Simulation summary

Formula & Space group & Case & Theory & Remark & Result & experiment \\
\hline
Cu2 Ga1 Mn1 & Fm3̄m & - & GGA-PBEsol & - & elastic constant C12 140.0 GPa; elastic constant C44 103.5 GPa; largest spin moment on one atom 3.426 μB; Poisson's ratio (Hill average) 0.382 & - \\
Cu1 Hf1 Mo1 & P4/nmm & - & TM & doubtful: the cell isn't fully relaxed & formation energy -0.15 eV/atom & - \\
Ag2 Hf1 Li1 Na1 S4 & P4̄2m & biaxial ε_∥ = -2%, (001) plane & rev-vdW-DF2 & - & energy relative to the unstrained cell 4.307 meV/atom; mean in-plane stress, positive in tension -1.507 GPa & - \\
Al1 Ba2 O6 Ta1 & Fm3̄m & - & GGA-PBEsol & - & electron effective mass 0.84 m_e & - \\
Hf1 Mo2 N4 Ti1 & P2/m & - & HSE & - & density of states within about 0.2 eV of the Fermi level 0.226 states/eV per atom & - \\
RbSeO4 & P-1 & on the lattice of KSeO4 & HSE & without LO-TO splitting & highest zone-center phonon 1002 cm-1 & - \\
C2 Ge1 Si1 & P4̄m2 & - & r²SCAN0 & - & calculated band gap 3.24 eV & - \\
C4 Ti1 W3 & Amm2 & - & GGA-PBEsol & - & calculated band gap 0.00 eV & - \\
Ta1 W3 & Immm & biaxial ε_∥ = +1%, (001) plane & GGA-PBEsol & - & lowest optical phonon at the zone centre (negative if imaginary) 150.9 cm⁻¹ & - \\
Cr1 F6 Rb1 & R3̄ & biaxial ε_∥ = -3.6%, (0001) plane & GW (G0W0 from r²SCAN) & - & calculated band gap 3.08 eV & - \\
Al6 In1 P4 Sb3 & Cm & - & r²SCAN & doubtful & hole mass (harmonic mean over directions) 0.357 m_e & - \\
Ag2 Ga2 Ge1 O6 & C2/m & P = 9 GPa & optPBE-vdW & - & calculated band gap 1.09 eV & - \\
beta-SrHN & - & - & r²SCAN+D3(BJ) & - & static dielectric constant 32.0 & - \\
1T-PdSe2 & P-3m1 & - & optPBE-vdW & without LO-TO splitting & highest zone-center phonon 213 cm-1 & PdSe2 (orthorhombic puckered pentagonal layered, Pbca): highest zone-centre phonon 271.5 cm⁻¹ (300 K, Raman) \\
HfZrSnSe6 & P312 & - & r²SCAN+D3(BJ) & - & formation energy -1.13 eV/atom & - \\
Mg1 Ni2 Zr1 & Fm3̄m & - & GGA-PBEsol & - & electron-phonon coupling constant λ 0.406; electrons' mean free path at 300 K 5.320 nm & - \\
cubic BaFeO₃ & - & - & r²SCAN+SOC & - & density of states within about 0.2 eV of the Fermi level 0.138 states/eV per atom; largest spin moment on one atom 3.444 μB; largest orbital moment on one atom, in size 0.016 μB & - \\
rock-salt ZnO & - & - & HSE & - & calculated smallest direct gap 3.959 eV & ZnO (wurtzite, P63mc): band gap 3.37 eV (bulk) \\
Bi2 Na1 & Fd3̄m & - & WC & doubtful & formation energy -0.14 eV/atom & - \\
K3RbSnGeAs4 & P1 & - & r²SCAN & - & hole mass (harmonic mean over directions) 1.208 m_e; highest zone-centre vibration of the computed cell 251.2 cm⁻¹; energy of mixing from K3RbGe2As4 and K3RbSn2As4 in the Cm structure 4.979 meV/atom & - \\
Ge1 V1 & P2₁3 & - & rSCAN & - & calculated band gap 0.00 eV & - \\
O4 Ru1 & C2/c & P = 6 GPa & r²SCAN+D3(BJ) & - & volume 12.1 Å³/atom & - \\
NaSrAlH6 & F-43m & - & GGA-PBEsol & - & lowest optical phonon at the zone centre (negative if imaginary) 137.4 cm⁻¹; mean electronic relative permittivity 4.135; long-wavelength refractive index (mean over directions) 2.034; birefringence (extraordinary less ordinary index) 0.000 & - \\
HfNi2Cu & I4/mmm & - & DFT-LDA & - & volume 12.4 Å³/atom & - \\
BaCaNi & P21/m & -2% uniaxial strain along [100] & r²SCAN+rVV10 & - & energy relative to the unstrained cell 0.671 meV/atom; uniaxial stress, positive in tension -0.309 GPa & - \\
Be2 Cd1 S5 Zn2 & R3m & P = 4 GPa & GGA-PBEsol & - & volume 17.3 Å³/atom & - \\
Ge1 Te4 Zn2 & I4̄2m & -0.75% axial strain in the [100] direction & r²SCAN & - & lowest optical phonon at the zone centre (negative if imaginary) 56.79 cm⁻¹ & - \\
Ni2 Si2 Sr1 & I4/mmm & - & GGA-PBEsol & - & resistivity times mean free path, ρλ (in the basal plane) 8.908 10⁻¹⁶ Ω m²; resistivity times mean free path, ρλ (along c) 11.30 10⁻¹⁶ Ω m²; Poisson's ratio (Hill average) 0.249; longitudinal speed of sound in a polycrystal 5.508 km/s; transverse speed of sound in a polycrystal 3.183 km/s; elastic Debye temperature 416.3 K & - \\
Al2 B1 Ga1 N4 & I4̄ & biaxial ε_∥ = -2%, (001) plane & DFT-LDA & - & calculated smallest direct gap 3.149 eV & - \\
Cu3 Ga1 S4 & I4̄2m & - & GGA-PBEsol & - & elastic constant C33 117.2 GPa; elastic constant C44 37.97 GPa; Poisson's ratio (Hill average) 0.373; longitudinal speed of sound in a polycrystal 5.244 km/s; transverse speed of sound in a polycrystal 2.361 km/s; elastic Debye temperature 304.9 K & - \\
Pt1 S3 Se1 Ta1 & P3m1 & - & rVV10 & without LO-TO splitting & highest zone-center phonon 332 cm-1 & - \\
Ni2 Sb1 Sn1 & R3̄m & - & r²SCAN & doubtful: it relaxed to a cell whose proportions differ from the given one's by over 8% & density of states within about 0.2 eV of the Fermi level 0.635 states/eV per atom; mean Fermi velocity 7.678 10⁵ m/s & - \\